Simulation summary

crystal	space group	system	observed	method	remark	calculated lowest direct band-gap energy E$_{dir}$ [eV]	strain-induced change in total energy [meV atom⁻¹]	mean biaxial stress (tension positive) [GPa]
InGaS$_{3}$	Cmc2$_{1}$	-1.5% biaxial strain parallel to (010)	unstrained InGaS3 (P61): band gap 2.73 eV (imaging spectroscopic ellipsometry)	HSE06+D3	doubtful: the cell isn't fully relaxed	3.222	4.560	-3.861